formula	space group	case	method	remark	computed least direct gap [eV]	lab value
Sr2Si5N8	Pmn21	-	B3LYP	-	4.89	optical gap 4.4 eV (approximate, reflection spectrum)
orthorhombic zinc germanium nitride	No. 33	-	r2SCAN0	-	4.40	band gap 3.3 eV (orthorhombic, direct)
Ag2PdO2	Immm	on the r2SCAN structure	G₀W₀@r2SCAN	-	1.74	-
orthorhombic RbCuZrSe3	No. 63	-	PBE	-	0.28	band gap 0.95 eV (diffuse reflectance)
tetragonal sodium borohydride	No. 137	-	HSE06	-	7.67	-
hexagonal lithium nitride	No. 191	using the r²SCAN-relaxed structure	QSGW	-	3.72	-
hexagonal potassium nonahydridorhenate	No. 189	using the r²SCAN-relaxed structure	HISS	-	7.06	-
orthorhombic perovskite terbium orthoferrite	-	-	HSEsol	4f levels left out	3.51	-